At the r2SCAN+rVV10 level, hexagonal NaSi3As3 (P63/m, #176) shows an E_f of -0.2 eV per atom. According to HSE06, tetragonal Al5Ga4In3As12 (I-4, #82) has a calculated Eg of 1.6 eV. At the r2SCAN+rVV10 level, orthorhombic AlNaGeSe4 (I222, #23) shows a cell volume per atom of 26 Å³/atom. According to G₀W₀@r2SCAN (with r2SCAN's spin-orbit coupling added), tetragonal Al2LiNaTe4 (I-4, #82) has a calculated spin-orbit-corrected G0W0 minimum direct gap of 3.74 eV and a calculated Eg,dir − Eg (G0W0+SOC) of 0.00 eV. When MgTa2O6 (P42/mnm) is measured, the band gap is 4.28 eV (absorption edge in optical transmission). At the HSE06 level, monoclinic magnesium ditantalate (C2/m, #12) shows a calculated Eg of 6.2 eV. At the HSE06 level, cubic K3Y2As3O12 (Ia-3d, #230) shows a cell volume per atom of 15 Å³/atom. According to r2SCAN, orthorhombic MoTa3CsSi8N16 (Pmm2, #25) has an elastic shear modulus of 49 GPa and an elastic modulus of 125 GPa. According to r2SCAN+rVV10, monoclinic uranyl sulphate (P21/c, #14) has a magnetic moment per atom of 0.0 μB per atom. According to r2SCAN+rVV10, hexagonal W4Ba5O15 (P63/mmc, #194) has a maximum local magnetic moment of 0.36 μB, a spontaneous magnetization of 0.00 T, an abs(P(EF)) of 0.00 % and an energy of the lowest non-ferromagnetic order relative to the ferromagnetic state of -5 meV per magnetic atom. According to r2SCAN, cubic GaZn4Ir8Si3 (Pm-3m, #221) has a cell volume per atom of 13 Å³/atom. According to HSE06, tetragonal Bi2Si4O11 (P42/m, #84) has a calculated Eg of 5.6 eV. At the HSE06 level, hexagonal PdBa4Se3 (P-6m2, #187) shows a calculated Eg of 1.0 eV. According to RPBE, the (0001) surface of trigonal Zn2Ti2N (P-3m1, #164) (slab: large) has a RPBE ΔE_ads(*H) of 0.00 eV, a RPBE ΔE_ads(*Cl) of -1.28 eV and a RPBE adsorption energy of H relative to that of Cl of 1.28 eV. At the G0W0 with spin-orbit coupling level, tetragonal Bi2Sr4O (I4mm, #107) shows a calculated Eg of 1.4 eV. At the r2SCAN+rVV10 level, the (11-26) surface of LuAg3Sb2S6 (R-3) (remark: perhaps lowered by a distortion) shows a specific surface energy of 0.5 J m⁻². At the r2SCAN+rVV10 level, orthorhombic CuDyBaSe3 (Cmcm, #63) (remark: 4f moments left out) shows a magnetic moment per atom of 0.0 μB per atom.